Computed values

* BeS2Sn in Cm, no. 8, 2D sheet, 4 layers thick: LDA theoretical band gap 1.21 eV
* Pb2Si3Ge5 in I-4m2: PBEsol theoretical band gap 0.00 eV
* O5TaV in P2/m, no. 10: HSE06 theoretical band gap 2.08 eV
* Ge-IV, (110) surface plane, H-terminated 4.9 Å slab: PBEsol theoretical band gap 1.39 eV
* InTe in P63/mmc, sheet, 3 layers: LDA theoretical band gap 0.60 eV [measured: InTe (P63/mmc): band gap = 1.8 eV (film, 2 layers, scanning tunnelling spectroscopy)]
* ordered Hf0.5Zr0.5O2, (001) slab, ~7 Å thick ({100} of the parent tetragonal lattice): HSE06 theoretical band gap 5.20 eV
* Hf2N5W2Zr in Imm2, no. 44: LDA theoretical band gap 0.00 eV
* CCsNS in Pnma, no. 62, (100) surface plane, 11.9-Å-thick slab: PBE0@PBE theoretical band gap 5.87 eV
* ilmenite-type MnNiO3: PBE (remark: not the ground state; doubtful) theoretical band gap 0.18 eV [measured: MnNiO3 (rhombohedral, R-3): band gap = 2.2 eV (nanostructure, UV-visible absorption)]
* fluorite-type CoSi2 in Fm-3m, no. 225, (111) surface plane, 12.3-Å-thick slab: optB88-vdW theoretical band gap 0.00 eV
* ordered Si0.5Ge0.5 in R-3m, no. 166: PBE theoretical band gap 0.49 eV [measured: Si0.5Ge0.5 (alloy, amorphous): optical gap = 1.45 eV (film, hydrogenated a-Si,Ge:H, about 50 at.% Ge, glow discharge, Tauc plot)]
* O6PbSrZr2 in P4mm, no. 99: mBJ theoretical band gap 4.01 eV